NaCuBr2 (P4/mmm) by DFT (LDA) → lowest optical phonon frequency at Γ (imaginary shown as negative) -56.52 cm-1
AlTlMg2 (F-43m) by DFT-PBE → lowest optical phonon frequency at Γ (imaginary shown as negative) 100.4 cm-1
AlGaO3 (R3c) by DFT-PBE → lowest optical phonon frequency at Γ (imaginary shown as negative) 180.9 cm-1, direction-averaged optical dielectric constant 3.836, orientationally averaged refractive index in the long-wavelength limit 1.958, birefringence (ne − no) -0.028
V3HfO8 (Pm) by PET-OMat-S (machine-learned potential) → lowest optical phonon frequency at Γ (imaginary shown as negative) 29.26 cm-1
ordered Hg0.5Zn0.5Te (P-4m2) by PET-OMat-S (machine-learned potential) → lowest optical phonon frequency at Γ (imaginary shown as negative) 31.73 cm-1
CuAu-ordered Ga0.5Al0.5N (P-4m2), +3% uniaxial strain along [001], other dimensions held by DFT-PBE → lowest optical phonon frequency at Γ (imaginary shown as negative) 243.2 cm-1, direction-averaged optical dielectric constant 5.346, orientationally averaged refractive index in the long-wavelength limit 2.312, birefringence (ne − no) -0.002; vs experimental value: Ga0.5Al0.5N (alloy, P63mc): electronic permittivity 4.4 (film, in the basal plane, infrared ellipsometry)
TlAgTiMg (F-43m) by PET-OMat-S (machine-learned potential) → lowest optical phonon frequency at Γ (imaginary shown as negative) 83.64 cm-1
LiBaGaF6 (P312) by DFT-PBE → lowest optical phonon frequency at Γ (imaginary shown as negative) 67.41 cm-1
hexagonal close-packed osmium, +1.5% biaxial strain in the (0001) plane by DFT-PBEsol → lowest optical phonon frequency at Γ (imaginary shown as negative) 167.2 cm-1
NaLiBi2O6 (R3), on the lattice of NaLiNb2O6 by DFT-PBE → lowest optical phonon frequency at Γ (imaginary shown as negative) 158.1 cm-1
K2ZnZrSe4 (F-43m) by SevenNet-0 (machine-learned potential) → lowest optical phonon frequency at Γ (imaginary shown as negative) -65.83 cm-1
Sn2LaPbO6 (R32) by SevenNet-l3i5 (machine-learned potential) → lowest optical phonon frequency at Γ (imaginary shown as negative) -96.14 cm-1
RuHfN2 (P-6m2) by PET-OMAD-S (machine-learned potential) → lowest optical phonon frequency at Γ (imaginary shown as negative) -389.2 cm-1
lanthanum(III) oxide (P-3m1) by DFT (LDA) → lowest optical phonon frequency at Γ (imaginary shown as negative) 108.1 cm-1, direction-averaged optical dielectric constant 4.899; vs experimental value: electronic permittivity 4 (refractive index squared)
ZnIr2B2 (I4/mmm), -1.2% biaxial strain in the (001) plane by PET-OMAD-S+D3(BJ) (machine-learned potential) → lowest optical phonon frequency at Γ (imaginary shown as negative) 137.6 cm-1
Zn4ThC4 (I4/m) by PET-OMat-S (machine-learned potential) → lowest optical phonon frequency at Γ (imaginary shown as negative) 46.86 cm-1
wurtzite CdO (P63mc) by DFT (LDA) → lowest optical phonon frequency at Γ (imaginary shown as negative) 52.12 cm-1
Al2CoCu (Fm-3m) by DFT (LDA) → lowest optical phonon frequency at Γ (imaginary shown as negative) 167.9 cm-1
In2AlN3 (I-4m2), on the lattice of Ga2AlN3 by DFT-PBEsol → lowest optical phonon frequency at Γ (imaginary shown as negative) 53.72 cm-1
VTa3O10 (Pm) by PET-OMAD-S+D3(BJ) (machine-learned potential) → lowest optical phonon frequency at Γ (imaginary shown as negative) -560.1 cm-1
W3Hf2Ti3Si8 (Pmm2) by PET-OMat-S (machine-learned potential) → lowest optical phonon frequency at Γ (imaginary shown as negative) 47.87 cm-1
NbNaS2 (P63/mmc), -1.2% biaxial strain in the (10-10) plane by DFT-PBE → lowest optical phonon frequency at Γ (imaginary shown as negative) 55.15 cm-1
GeSi3 (P3m1) by GFN1-xTB (tight binding) → lowest optical phonon frequency at Γ (imaginary shown as negative) 57.52 cm-1
silicon carbide (P63/mmc) by DFT-PBE → lowest optical phonon frequency at Γ (imaginary shown as negative) 159.7 cm-1